Volume: theory against experiment

Ba2Mn(OH)6 (P21/c)
- experiment: 11.10 Å³/atom (298 K, diffraction)
- calculated, the RPA on the volume (on r2SCAN's orbitals): 10.99 Å³/atom
- calculated, r2SCAN+U: 10.98 Å³/atom

Na2CaP2S6·8H2O (C2/c)
- experiment: 12.41 Å³/atom (223 K, diffraction)
- calculated, r2SCAN+rVV10: 12.07 Å³/atom

wurtzite-stannite Cu2MgSiSe4
- experiment: 21.98 Å³/atom (293 K, diffraction)
- calculated, DFT-HSE06: 22.3 Å³/atom
- calculated, DFT-PBEsol: 21.64 Å³/atom
- calculated, DFT (LDA): 21.27 Å³/atom

C15H22O3 (P1)
- experiment: 8.65 Å³/atom (123 K, diffraction)
- calculated, r2SCAN+rVV10: 8.21 Å³/atom

ThOS (P4/nmm)
- experiment: 17.62 Å³/atom (100 K, diffraction)
- experiment: 17.66 Å³/atom (diffraction)
- calculated, DFT (LDA): 16.99 Å³/atom
- calculated, DFT-HSE06: 17.62 Å³/atom
- calculated, DFT-PBEsol: 17.29 Å³/atom

β-Y2Si2O7 (C2/m)
- experiment: 12.91 Å³/atom (100 K, diffraction)
- experiment: 12.92 Å³/atom (280 K, diffraction)
- calculated, DFT-r2SCAN: 13.04 Å³/atom
- calculated, DFT-HSE06: 13.01 Å³/atom
- calculated, DFT-PBE: 13.33 Å³/atom

Pb4MnSb6S14 (P21/c)
- experiment: 24.42 Å³/atom (diffraction)
- calculated, DFT-r2SCAN: 25.28 Å³/atom

C18H8F16I2N4 (P-1)
- experiment: 12.54 Å³/atom (153 K, diffraction)
- calculated, r2SCAN+rVV10: 11.75 Å³/atom

Pb3Cr2(PO4)4 (P21/c)
- experiment: 13.24 Å³/atom (293 K, diffraction)
- calculated, r2SCAN+U: 13.42 Å³/atom

C6H8N2OS (P21/c)
- experiment: 10.33 Å³/atom (150 K, diffraction)
- calculated, r2SCAN+rVV10: 9.93 Å³/atom

Cs3GeTe3 (C2/c)
- experiment: 43.44 Å³/atom (diffraction)
- calculated, DFT-r2SCAN: 46.29 Å³/atom
- calculated, r2SCAN+rVV10: 43.53 Å³/atom

SrCrF4 (I4/mcm)
- experiment: 14.64 Å³/atom (diffraction)
- calculated, DFT-r2SCAN: 14.65 Å³/atom
- calculated, r2SCAN+U+rVV10: 14.44 Å³/atom
- calculated, DFT-HSE06: 14.85 Å³/atom